PdRbF₆ (R3̄, no. 148); r²SCAN; magnetization M: 0.12 μ_B/atom
magnesium metavanadate (MgV₂O₆) (I4/mmm, no. 139); r²SCAN; calculated lowest direct bandgap: 3.38 eV
K2NaIF2 (P4/mmm), compare: mixture; LDA; band gap calculated within the local density approximation: 4.17 eV
K3Ni2F8 (Pmma); HSE06; cell volume per atom: 15.2 Å3/atom
NaSrP (F-43m); r2SCAN+rVV10; E_form: -0.97 eV per atom
Sr2FeWO6 (P21/c); r²SCAN; cell volume per atom: 12.4 Å3/atom; vs experimental value: volume 12.57 Å³/atom (diffraction)
sodium hexafluorophosphate (NaPF₆) (R3̄m, no. 166); HSE06; calculated band-gap energy: 9.48 eV
NaCuS (Cmcm); r²SCAN; calculated lowest direct bandgap: 2.28 eV
LiGdO2 (R-3m); r²SCAN; calculated band-gap energy: 4.47 eV
Mg7Zr3As4Se6 (P3m1), no spin; r2SCAN+rVV10; E_form: -1.35 eV per atom
LuCo5P3 (Pnma); r²SCAN; E_form: -0.78 eV per atom
LaB₇C (P3̄m1, no. 164); r²SCAN; cell volume per atom: 9.2 Å3/atom
cobalt chloride (CoCl₂) (P4₂/nmc, no. 137); r2SCAN+U+rVV10; energy cost of exfoliation per unit area (ΔE_exf): 13.1 meV Å⁻²
HgMnZrF6 (F-43m); r2SCAN+U; cell volume per atom: 16.7 Å3/atom
Zn2FeO3 (P21); r2SCAN+U; ρ_calc: 5.39 g cm⁻³; decomposition energy ΔEd (compound minus competing phases): 28 meV atom⁻¹
delafossite AgScO2 (R-3m); DD-r2SCANH with spin-orbit coupling; calculated band-gap energy: 3.99 eV; vs experimental value: optical gap 3.8 eV (powder, diffuse reflectance)